Calculated properties

AlAs, (110)-oriented film, approximately 14 Å thick, with Sb on the outermost As sites by HSE06 → calculated smallest direct gap 1.651 eV
monoclinic BiSb3Te6 [Pm, #6], isolated sheet, number of layers: 1 by LAK → calculated smallest direct gap 0.998 eV; vs experiment: bulk BiSb3Te6 (alloy, R-3m): band gap = 0.17 eV (FTIR absorption edge)
InAl2P2As [P3m1], (11-20) surface, 8.0 Å film by HSE06@PBE → calculated smallest direct gap 2.140 eV
thorium brannerite (ThTi2O6) by HSE06 → calculated smallest direct gap 4.869 eV